Relaxed structures from a DFT study of Gd on Te's site in TeO2 (P41212)

They can include metastable forms and reference structures, such as a clean host or a free molecule. Learned potentials proposed many of the starting structures, and made any amorphous part.

A periodic cell (GdO32Te15, charge +1), relaxed in HSE06 with forces of up to 0.14 eV/Å left:
48
Lattice="-9.6885 0 0 0 -9.6885 0 -4.8443 -4.8443 7.7035" pbc="T T T"
Te -9.43 -4.684 0.05
O -3.122 -1.246 0.436
O -3.137 -5.966 0.531
O -7.902 -1.216 0.466
O -8.257 -6.241 0.719
O -4.152 -8.41 1.378
O -4.314 -3.614 1.361
O -8.867 -3.609 1.469
Te -2.604 -7.088 1.929
Te -2.743 -2.422 1.853
Te -7.339 -2.203 1.909
O -10.984 -10.499 2.172
Te -7.429 -7.087 2.197
O -9.058 -8.785 2.328
O -10.914 -5.515 2.431
O -6.147 -10.276 2.474
O -6.137 -5.587 2.49
O -3.768 -11.458 3.27
O -8.543 -11.306 3.28
O -3.689 -6.554 3.361
Te -9.894 -9.893 3.531
O -8.467 -6.459 3.596
Te -4.983 -9.848 3.877
Te -9.884 -4.875 3.855
Te -5.018 -4.901 3.872
O -11.148 -8.426 4.124
O -6.604 -3.637 4.329
O -11.403 -3.525 4.275
O -6.475 -8.409 4.41
O -10.152 -10.615 5.165
O -5.518 -10.947 5.284
O -10.509 -5.946 5.278
O -5.536 -5.922 5.356
Te -11.822 -7.465 5.655
Te -12.171 -12.446 5.819
Te -7.132 -12.277 5.816
Te -7.129 -7.391 5.846
O -13.317 -4.184 6.107
O -8.48 -4.151 6.252
O -13.051 -9.116 6.401
O -8.156 -9.025 6.392
O -10.621 -7.937 6.984
O -6.098 -12.912 7.202
O -10.889 -12.846 7.15
O -5.82 -7.656 7.205
Te -9.503 -9.582 7.576
Gd -5.05 -5.19 7.579
Te -9.599 -14.338 7.673

A periodic cell (GdO32Te15, net moment 1 μB), relaxed in HSE06 with forces of up to 0.18 eV/Å left:
48
Lattice="-9.6885 0 0 0 -9.6885 0 -4.8443 -4.8443 7.7035" pbc="T T T"
Te -9.487 -4.743 0.011
Te -4.668 -4.67 0.008
Gd -0.181 -0.139 0.021
O -8.143 -6.183 0.531
O -7.964 -1.286 0.471
O -2.942 -1.098 0.485
O -3.14 -5.914 0.617
O -4.163 -8.403 1.391
O -8.914 -3.682 1.444
O -4.194 -3.447 1.369
O -9.032 -8.556 1.743
Te -7.394 -2.295 1.903
Te -2.582 -2.313 1.899
Te -7.602 -7.315 1.965
Te -2.588 -7.091 1.974
O -10.846 -10.368 2.279
O -10.866 -5.58 2.422
O -6.117 -10.345 2.464
O -6.103 -5.514 2.496
O -8.547 -11.423 3.29
O -3.621 -11.383 3.322
O -3.661 -6.554 3.401
O -8.498 -6.603 3.466
Te -9.804 -9.838 3.754
Te -9.772 -5.036 3.841
Te -4.989 -9.827 3.86
Te -5.044 -4.913 3.865
O -11.373 -3.669 4.249
O -11.392 -8.488 4.258
O -6.509 -8.477 4.424
O -6.624 -3.635 4.363
O -10.491 -10.899 5.196
O -5.512 -10.956 5.256
O -10.417 -6.057 5.279
O -5.523 -5.926 5.417
Te -11.96 -12.406 5.727
Te -11.934 -7.443 5.726
Te -7.142 -12.211 5.786
Te -7.098 -7.389 5.827
O -13.296 -3.947 6.162
O -13.194 -9.078 6.318
O -8.458 -4.131 6.252
O -8.304 -8.998 6.37
O -10.781 -7.977 7.099
O -10.853 -12.883 7.162
O -6.142 -12.782 7.219
O -5.899 -7.763 7.231
Te -9.514 -14.364 7.691

A periodic cell (GdO32Te15, charge -1), relaxed in HSE06:
48
Lattice="-9.6885 0 0 0 -9.6885 0 -4.8443 -4.8443 7.7035" pbc="T T T"
Te -9.492 -4.717 0.024
Te -4.666 -4.665 0
Gd -0.146 -0.146 0.001
O -8.082 -6.067 0.523
O -7.942 -1.304 0.506
O -2.911 -1.069 0.482
O -3.131 -5.946 0.589
O -4.15 -3.459 1.345
O -4.174 -8.388 1.385
O -8.999 -8.45 1.548
O -8.943 -3.645 1.457
Te -7.606 -7.266 1.933
Te -7.365 -2.314 1.923
Te -2.536 -2.262 1.895
Te -2.587 -7.095 1.965
O -10.808 -10.397 2.334
O -10.902 -5.558 2.422
O -6.116 -10.338 2.462
O -6.068 -5.462 2.476
O -8.488 -11.459 3.329
O -3.643 -11.36 3.278
O -8.519 -6.564 3.425
O -3.663 -6.558 3.392
Te -9.749 -9.865 3.835
Te -4.98 -9.824 3.852
Te -9.829 -4.985 3.852
Te -5.021 -4.905 3.869
O -11.402 -8.506 4.311
O -11.408 -3.673 4.28
O -6.515 -8.487 4.426
O -6.615 -3.643 4.375
O -5.493 -10.96 5.243
O -10.307 -10.91 5.229
O -10.402 -6.056 5.282
O -5.553 -5.963 5.371
Te -11.94 -7.43 5.739
Te -12.11 -12.45 5.771
Te -7.159 -12.207 5.78
Te -7.105 -7.38 5.809
O -13.295 -4.154 6.155
O -8.489 -4.098 6.248
O -13.232 -9.018 6.319
O -8.302 -8.993 6.359
O -10.789 -7.974 7.115
O -10.912 -12.927 7.181
O -6.149 -12.787 7.197
O -5.912 -7.755 7.222
Te -9.562 -14.337 7.68

A periodic cell (GdO32Te15, net moment 1 μB), relaxed in HSE06 with forces of up to 0.14 eV/Å left:
48
Lattice="-9.6885 0 0 0 -9.6885 0 -4.8443 -4.8443 7.7035" pbc="T T T"
Te -9.508 -4.662 0.016
O -7.94 -1.28 0.52
O -2.918 -1.07 0.459
O -7.989 -5.954 0.551
O -3.136 -5.959 0.58
O -4.152 -3.481 1.327
O -4.215 -8.373 1.392
O -8.843 -8.39 1.475
O -8.989 -3.598 1.46
Te -7.367 -2.294 1.939
Te -2.551 -2.264 1.871
Te -7.574 -7.103 1.972
Te -2.604 -7.095 1.968
O -10.773 -10.382 2.295
O -10.928 -5.556 2.438
O -6.117 -10.351 2.453
O -6.097 -5.647 2.503
O -3.647 -11.362 3.263
O -8.48 -11.46 3.362
O -3.68 -6.56 3.412
O -8.532 -6.543 3.453
Te -9.756 -9.874 3.833
Te -4.975 -9.839 3.844
Te -5.023 -4.967 3.923
Te -9.888 -4.924 3.867
O -11.401 -8.485 4.281
O -11.427 -3.631 4.265
O -6.528 -8.466 4.383
O -6.606 -3.702 4.381
O -5.489 -10.972 5.236
O -10.341 -10.888 5.238
O -10.421 -6.014 5.292
O -5.535 -5.996 5.41
Te -11.928 -7.429 5.723
Te -12.154 -12.45 5.774
Te -7.144 -12.244 5.787
Te -7.153 -7.432 5.808
O -13.356 -4.188 6.029
O -8.535 -4.065 6.246
O -13.243 -8.992 6.312
O -8.279 -9.042 6.33
O -10.752 -7.981 7.076
O -10.993 -12.954 7.203
O -6.13 -12.838 7.197
O -5.936 -7.784 7.221
Te -9.581 -14.331 7.685
Te -9.516 -9.52 7.672
Gd -5.002 -5.05 7.675

A periodic cell (GdO32Te15, charge +3), relaxed in HSE06 with forces of up to 0.20 eV/Å left:
48
Lattice="-9.6885 0 0 0 -9.6885 0 -4.8443 -4.8443 7.7035" pbc="T T T"
Te -4.752 -4.751 0.002
Gd -0.485 -0.488 0
Te -9.419 -4.734 0.093
O -3.027 -1.151 0.47
O -8.076 -1.127 0.5
O -3.049 -5.799 0.571
O -8.219 -6.246 0.824
O -4.257 -8.172 1.239
O -4.332 -3.581 1.442
O -8.942 -3.567 1.485
Te -2.724 -2.427 1.847
Te -7.422 -2.148 1.889
Te -2.641 -6.962 1.953
O -10.932 -10.489 2.229
Te -7.485 -7.23 2.239
O -6.108 -10.294 2.421
O -9.027 -8.757 2.442
O -10.783 -5.655 2.403
O -5.994 -5.616 2.566
O -3.677 -11.409 3.303
O -8.502 -11.257 3.408
O -3.608 -6.219 3.456
Te -9.896 -9.916 3.631
O -8.362 -6.478 3.684
Te -5.001 -9.844 3.854
Te -9.8 -4.955 3.853
O -11.321 -3.516 4.021
Te -5.072 -5.051 4.071
O -11.062 -8.451 4.249
O -6.413 -3.657 4.296
O -6.565 -8.522 4.405
O -10.459 -10.836 5.138
O -5.45 -10.953 5.286
O -10.501 -5.938 5.302
O -3.912 -4.18 5.258
Te -12.075 -12.327 5.466
O -5.643 -6.086 5.474
Te -6.993 -12.267 5.817
Te -11.807 -7.484 5.752
Te -7.27 -7.566 5.859
O -8.411 -4.099 6.221
O -8.422 -9.171 6.27
O -13.017 -9.102 6.466
O -11.09 -13.062 6.88
O -10.644 -7.893 7.134
O -5.971 -12.923 7.204
O -5.994 -7.863 7.237
Te -9.578 -14.264 7.613

A periodic cell (GdO32Te15, charge +2, net moment 1 μB), relaxed in DD-RSH-CAM with forces of up to 0.27 eV/Å left:
48
Lattice="-9.6885 0 0 0 -9.6885 0 -4.8443 -4.8443 7.7035" pbc="T T T"
Te -9.433 -4.691 0.018
O -7.79 -5.843 0.463
O -2.987 -1.152 0.508
O -8.698 -8.414 0.598
O -3.166 -5.913 0.589
O -8.141 -1.303 0.562
O -4.084 -8.412 1.383
O -4.203 -3.501 1.364
O -9.028 -3.641 1.471
Te -7.269 -6.899 1.906
Te -2.692 -2.364 1.91
Te -7.458 -2.291 1.919
Te -2.651 -7.018 1.984
O -10.802 -10.361 2.298
O -6.169 -10.404 2.458
O -6.155 -5.441 2.539
O -11.139 -5.43 2.551
O -8.686 -6.596 3.029
O -8.55 -11.442 3.341
O -3.689 -11.412 3.305
O -3.841 -6.553 3.33
Te -9.767 -9.873 3.745
Te -5.056 -9.902 3.849
Te -9.883 -5.04 3.849
Te -5.028 -4.923 3.954
O -11.396 -8.687 4.37
O -6.567 -8.535 4.395
O -6.597 -3.708 4.358
O -11.439 -3.843 4.67
O -10.274 -6.296 5.146
O -10.284 -11.001 5.159
O -5.558 -11.015 5.241
O -5.515 -5.959 5.401
Te -11.862 -7.496 5.715
Te -7.135 -12.304 5.78
Te -11.742 -12.115 5.792
Te -7.208 -7.537 5.789
O -8.486 -4.184 6.228
O -8.346 -9.047 6.335
O -13.257 -8.928 6.315
O -13.259 -13.542 7.099
O -6.149 -12.987 7.138
O -10.758 -8.011 7.11
O -10.688 -12.635 7.236
O -5.997 -7.832 7.192
Te -9.535 -14.277 7.682
Te -9.526 -9.526 7.701
Gd -5.341 -5.342 7.702

A periodic cell (GdO32Te15, charge +1), relaxed in DD-RSH-CAM with forces of up to 0.23 eV/Å left:
48
Lattice="-9.6885 0 0 0 -9.6885 0 -4.8443 -4.8443 7.7035" pbc="T T T"
Te -9.4 -4.666 0.053
O -7.911 -1.214 0.478
O -3.124 -1.235 0.451
O -3.153 -5.945 0.557
O -8.248 -6.189 0.746
O -4.146 -8.388 1.347
O -4.308 -3.592 1.325
O -8.867 -3.588 1.453
Te -2.772 -2.409 1.842
Te -2.635 -7.066 1.929
Te -7.366 -2.183 1.916
O -10.998 -10.509 2.194
Te -7.443 -7.043 2.206
O -9.057 -8.782 2.354
O -6.176 -10.288 2.501
O -6.164 -5.592 2.526
O -10.947 -5.524 2.456
O -3.795 -11.449 3.237
O -8.576 -11.3 3.24
O -3.727 -6.533 3.328
Te -9.901 -9.887 3.516
O -8.494 -6.438 3.572
Te -9.917 -4.889 3.849
Te -5.01 -9.878 3.879
Te -5.034 -4.916 3.877
O -11.155 -8.444 4.121
O -11.401 -3.552 4.31
O -6.451 -8.425 4.44
O -6.596 -3.679 4.361
O -10.104 -10.576 5.16
O -10.526 -5.964 5.247
O -5.542 -10.987 5.251
O -5.519 -5.929 5.345
Te -11.79 -7.483 5.632
Te -12.159 -12.477 5.833
Te -7.123 -12.312 5.814
Te -7.103 -7.414 5.853
O -13.301 -4.18 6.148
O -8.471 -4.152 6.271
O -13.025 -9.108 6.436
O -8.098 -9.009 6.442
O -10.568 -7.955 6.913
O -10.865 -12.869 7.125
O -6.094 -12.938 7.183
O -5.801 -7.636 7.189
Te -9.474 -9.56 7.561
Gd -5.045 -5.21 7.573
Te -9.586 -14.321 7.673

A periodic cell (GdO32Te15, net moment 1 μB), relaxed in DD-RSH-CAM with forces of up to 0.18 eV/Å left:
48
Lattice="-9.6885 0 0 0 -9.6885 0 -4.8443 -4.8443 7.7035" pbc="T T T"
Te -9.469 -4.719 0.023
Te -4.632 -4.642 0.014
Gd -0.182 -0.133 0.032
O -7.985 -1.287 0.506
O -2.957 -1.071 0.499
O -8.158 -6.132 0.568
O -3.142 -5.883 0.652
O -4.184 -3.419 1.345
O -4.147 -8.37 1.357
O -8.911 -3.664 1.435
O -9.017 -8.524 1.679
Te -7.635 -7.297 1.947
Te -7.425 -2.287 1.92
Te -2.615 -2.283 1.887
Te -2.606 -7.064 1.979
O -10.858 -10.373 2.296
O -10.886 -5.592 2.438
O -6.159 -10.352 2.498
O -6.109 -5.53 2.538
O -8.58 -11.435 3.28
O -3.646 -11.357 3.288
O -8.534 -6.605 3.43
O -3.671 -6.544 3.391
Te -9.834 -9.875 3.762
Te -9.794 -5.07 3.836
Te -5.027 -9.842 3.859
Te -5.051 -4.933 3.879
O -11.394 -8.538 4.299
O -11.372 -3.692 4.255
O -6.595 -3.653 4.386
O -6.491 -8.489 4.456
O -10.52 -10.969 5.155
O -5.533 -10.971 5.233
O -10.433 -6.091 5.245
O -5.524 -5.937 5.408
Te -11.919 -12.414 5.707
Te -11.91 -7.474 5.732
Te -7.122 -12.231 5.775
Te -7.072 -7.4 5.831
O -13.255 -3.953 6.194
O -8.425 -4.131 6.265
O -13.173 -9.063 6.358
O -8.273 -8.98 6.4
O -10.802 -12.864 7.111
O -10.75 -7.996 7.07
O -6.126 -12.785 7.19
O -5.888 -7.752 7.219
Te -9.492 -14.331 7.682

A periodic cell (GdO32Te15, charge -1), relaxed in DD-RSH-CAM with forces of up to 0.17 eV/Å left:
48
Lattice="-9.6885 0 0 0 -9.6885 0 -4.8443 -4.8443 7.7035" pbc="T T T"
Te -9.466 -4.693 0.026
Te -4.638 -4.637 0
Gd -0.14 -0.14 0.001
O -7.949 -1.293 0.527
O -2.897 -1.049 0.503
O -8.107 -6.044 0.554
O -3.136 -5.912 0.62
O -4.132 -3.429 1.318
O -4.163 -8.359 1.353
O -8.935 -3.625 1.439
O -9.017 -8.428 1.527
Te -7.65 -7.255 1.927
Te -7.386 -2.299 1.928
Te -2.551 -2.237 1.893
Te -2.607 -7.068 1.966
O -10.815 -10.403 2.345
O -10.926 -5.566 2.45
O -6.139 -10.354 2.489
O -6.089 -5.478 2.501
O -3.659 -11.34 3.248
O -8.507 -11.448 3.307
O -8.551 -6.556 3.395
O -3.682 -6.543 3.371
Te -9.772 -9.889 3.832
Te -5.001 -9.845 3.852
Te -9.85 -5.005 3.852
Te -5.045 -4.928 3.871
O -11.387 -8.525 4.333
O -11.4 -3.706 4.309
O -6.604 -3.662 4.397
O -6.495 -8.503 4.456
O -5.509 -10.982 5.215
O -10.322 -10.932 5.203
O -10.411 -6.081 5.254
O -5.559 -5.97 5.358
Te -11.912 -7.451 5.738
Te -12.1 -12.494 5.777
Te -7.143 -12.23 5.776
Te -7.082 -7.395 5.811
O -13.273 -4.173 6.177
O -8.47 -4.09 6.265
O -13.203 -9.007 6.352
O -8.274 -8.976 6.386
O -10.756 -7.98 7.084
O -10.889 -12.951 7.15
O -6.138 -12.793 7.177
O -5.893 -7.741 7.201
Te -9.537 -14.31 7.678

A periodic cell (GdO32Te15, net moment 1 μB), relaxed in DD-RSH-CAM with forces of up to 0.17 eV/Å left:
48
Lattice="-9.6885 0 0 0 -9.6885 0 -4.8443 -4.8443 7.7035" pbc="T T T"
Te -9.485 -4.638 0.021
O -7.935 -1.26 0.542
O -2.909 -1.053 0.486
O -8.002 -5.928 0.592
O -3.151 -5.925 0.614
O -4.132 -3.444 1.296
O -4.203 -8.352 1.359
O -8.985 -3.568 1.435
O -8.847 -8.35 1.468
Te -7.391 -2.273 1.942
Te -2.562 -2.237 1.876
Te -7.575 -7.065 1.984
Te -2.63 -7.071 1.967
O -10.785 -10.379 2.307
O -6.135 -10.376 2.483
O -6.126 -5.668 2.536
O -10.957 -5.569 2.466
O -3.659 -11.344 3.241
O -8.5 -11.448 3.338
O -3.706 -6.555 3.387
O -8.554 -6.53 3.43
Te -9.772 -9.888 3.825
Te -4.995 -9.87 3.846
Te -5.041 -4.987 3.916
Te -9.916 -4.941 3.866
O -11.39 -8.501 4.306
O -11.428 -3.667 4.294
O -6.51 -8.492 4.414
O -6.602 -3.73 4.404
O -5.509 -11.002 5.208
O -10.355 -10.911 5.198
O -10.432 -6.038 5.262
O -5.535 -6.008 5.389
Te -11.908 -7.444 5.724
Te -12.144 -12.486 5.781
Te -7.136 -12.27 5.778
Te -7.13 -7.453 5.804
O -13.337 -4.196 6.047
O -13.217 -8.979 6.343
O -8.513 -4.068 6.271
O -8.259 -9.028 6.355
O -10.723 -7.989 7.043
O -10.965 -12.978 7.165
O -6.129 -12.839 7.179
O -5.916 -7.792 7.19
Te -9.566 -14.318 7.684
Te -9.49 -9.488 7.676
Gd -4.983 -5.044 7.656

A periodic cell (GdO32Te15, charge +3), relaxed in DD-RSH-CAM with forces of up to 0.16 eV/Å left:
48
Lattice="-9.6885 0 0 0 -9.6885 0 -4.8443 -4.8443 7.7035" pbc="T T T"
Te -4.72 -4.72 0.001
Gd -0.531 -0.532 0
Te -9.391 -4.726 0.098
O -8.123 -1.119 0.537
O -3.017 -1.144 0.476
O -3.071 -5.755 0.64
O -8.224 -6.206 0.871
O -4.256 -8.144 1.198
O -4.332 -3.526 1.396
O -8.95 -3.56 1.469
Te -2.759 -2.41 1.833
Te -7.456 -2.134 1.899
Te -2.658 -6.932 1.978
O -10.944 -10.465 2.24
Te -7.481 -7.183 2.262
O -10.8 -5.684 2.439
O -6.152 -10.314 2.459
O -8.982 -8.75 2.536
O -6.007 -5.609 2.593
O -3.7 -11.39 3.264
O -8.546 -11.271 3.373
O -3.639 -6.212 3.441
Te -9.902 -9.92 3.616
O -8.362 -6.445 3.683
Te -5.027 -9.87 3.854
Te -9.814 -4.969 3.853
O -11.289 -3.516 4.021
Te -5.076 -5.057 4.088
O -11.056 -8.482 4.263
O -6.428 -3.702 4.331
O -6.547 -8.545 4.443
O -10.453 -10.85 5.112
O -5.471 -10.996 5.248
O -3.906 -4.136 5.166
O -10.529 -5.955 5.266
Te -12.027 -12.324 5.442
O -5.62 -6.099 5.464
Te -11.775 -7.502 5.727
Te -6.978 -12.301 5.806
Te -7.255 -7.601 5.873
O -8.404 -4.108 6.237
O -8.369 -9.174 6.313
O -12.988 -9.101 6.508
O -11.051 -13.068 6.833
O -10.599 -7.914 7.066
O -5.963 -12.969 7.167
O -5.989 -7.856 7.231
Te -9.57 -14.236 7.608
